DFT results

When a (100)-cut slab of Mg₆AuGa (~7 Å thick ({110} of the parent tetragonal lattice), outermost Mg replaced by Cd) is calculated with HSE06, the calculated electronic band gap is 0.00 eV.
We ran rev-vdW-DF2 on a lutetium dopant on a scandium site (LuSc) (next to 4 As and 2 Se) in orthorhombic Sc₅As₂Se₂ (Cmce) (1 in every 20 substituted) (remark: doubtful: it includes the strain energy of another functional's geometry) and found that its substitution energy E_sub is 0.47 eV.
We ran r2SCAN on Cd substituting for Sc (15-fold site) in Sc5Si3 (P63/mcm) (1 in 20) and found that its substitution energy E_sub is 1.56 eV.
We ran r2SCAN on a neutral indium vacancy (VIn) in hexagonal Hf₅In₃ (P6₃/mcm) (32-atom supercell) and found that its average outward relaxation of the first-neighbor shell around the defect is -0.069 Å and its maximum host-atom displacement is 0.334 Å.
We ran BEEF-vdW on a neutral indium vacancy (VIn) (site 3 of 5) in a sheet of In₅GaTeSe₅ (pure-element reservoirs, 36-atom supercell) (remark: doubtful: it includes the strain energy of another functional's geometry) and found that its defect formation enthalpy ΔH_f is 2.30 eV.
We ran PBEsol on a neutral palladium vacancy (VPd) (site 2 of 5) in tetragonal Y₃TaPd₁₂ (P4/mmm) (pure-element reservoirs, 32-atom supercell) and found that its defect formation enthalpy ΔH_f is 2.30 eV.
We ran PBEsol on Rb2CdZn2S4 (C2/m) (remark: doubtful) and found that its hole eff. mass (directional harmonic avg.) is 0.916 m_0.
We ran PET-OMat-S (machine-learned potential) on a cadmium dopant on an indium site (CdIn) in tetragonal Pd₂InGa (P4/mmm) (1 in every 8 substituted) and found that its substitution energy E_sub is -0.02 eV.
We ran HSE06 on tetragonal Mn₂CrCGe (I4/mcm) and found that its net spin moment is 1.54 μ_B/atom.
We ran r2SCAN on a rhombohedral V₂GaC(11-20) slab (R3m) (t_film = 7.2 Å) and found that its calculated electronic band gap is 0.00 eV.
We ran r2SCAN on orthorhombic Li₂CuPS₄ (Aem2) (remark: doubtful) and found that its electron band mass is 1.24 m_0.
We ran r2SCAN+rVV10 on a cobalt dopant on an iridium site (CoIr) (9-fold site) in tetragonal Ir₅Sn₇ (I4mm) (1 in every 15 substituted) and found that its substitution energy E_sub is 0.84 eV.
We ran PBEsol on monoclinic CsTiSe₂ (C2/c) and found that its net spin moment is 0.25 μ_B/atom.
We ran r2SCAN on Ge substituting for Al in C15 ScAl2 (Fd-3m) (1 in 16) and found that its lattice parameter a is 7.544 Å, its mean dopant–neighbour distance over the 6 closest atoms is 2.693 Å and its ΔV/V (per-atom volumes) is -0.451 %.
We ran PBEsol on Ag8P (I4/mmm) and found that its average volume per atom is 16.5 Å³ per atom.
We ran BEEF-vdW on a neutral germanium vacancy (VGe) (site 6 of 6) in triclinic Ge₆SiC (P1) (pure-element reservoirs, 32-atom supercell) (remark: doubtful: it includes the strain energy of another functional's geometry) and found that its defect formation enthalpy ΔH_f is 0.32 eV.
We ran r2SCAN on Cu2RhTi3 (P4/mmm) and found that its lattice parameter a is 3.088 Å, its c is 9.124 Å, its density is 7.133 g cm⁻³, its mean nearest-neighbor separation is 2.639 Å and its mean separation ⟨d⟩ between titanium and its 14 closest neighbors is 2.837 Å.
When an orthorhombic KNOF₂(100) slab (Pnma) (t_film = 6.9 Å) is calculated with PBEsol, the ionization energy is 6.50 eV.
We ran r2SCAN on the neutral titanium self-interstitial (Tiᵢ) in cubic rubidium hexafluorotitanate (36-atom supercell) and found that its net spin magnetic moment per cell is 4 Bohr magnetons.
We ran HSE06 on the (110) surface of TaSi2C3 (Cmc21) (9.8 Å film) and found that its E_vac − E_F is 3.38 eV.
When the (010) surface of Cs2SrZn2S4 (C2/m) (6.1 Å film) is calculated with PBEsol, the CBM depth below vacuum is 2.58 eV.
When monoclinic Bi₂SSeTe (Pm) is calculated with r2SCAN+D3(BJ), the average volume per atom is 30.1 Å³ per atom.
We ran PBEsol on a monoclinic MgPb₂SnSe₄(010) slab (C2/m) (t_film = 8.3 Å) and found that its ionization energy is 4.55 eV.
When tetragonal Ag₃Cu₄ (I4/mmm) is calculated with MACE-MPA-0 (machine-learned potential) (remark: without LO-TO splitting), the ω_max(Γ) is 209 cm⁻¹.
We ran PBEsol on a tetragonal Ba₅Sr₄Mg(110) slab (P4/mmm) (t_film = 12.3 Å) and found that its specific surface energy is 0.38 J/m².
When a neutral Ge-on-Au antisite (next to 10 Au and 2 Ge) in Au8Ge (I4/mmm) (27-atom cell) is calculated with BEEF-vdW, the DOS within ~0.4 eV of E_F is 0.328 states/eV per atom.
When a neutral arsenic vacancy (VAs) (site 2 of 5) in trigonal In₄Al₂PAs₅ (P3m1) (36-atom supercell) is calculated with r2SCAN, the maximum spin magnetic moment on a single atom is 0.075 Bohr magnetons.
When a hexagonal Ti₄ZnGeC₂(11-20) slab (P-6m2) (t_film = 4.6 Å) is calculated with PBEsol, the calculated electronic band gap is 0.00 eV.
We ran PBEsol on tetragonal Rb₂FeH₄ (I4/mmm) and found that its net spin moment is 0.29 μ_B/atom.
We ran PBEsol on Zr2Si (P-62m) and found that its average volume per atom is 19.3 Å³ per atom. When Zr2Si (I4/mcm) is measured, the volume is 19.39 Å³/atom (diffraction).
We ran r2SCAN on monoclinic Li₄NbSnF₁₂ (C2/m) and found that its calculated electronic band gap is 0.00 eV.
We ran HSE06 on a neutral iridium vacancy (VIr) in tetragonal HfIr₄Al₃ (P4/mmm) (32-atom supercell) and found that its DOS within ~0.4 eV of E_F is 0.235 states/eV per atom.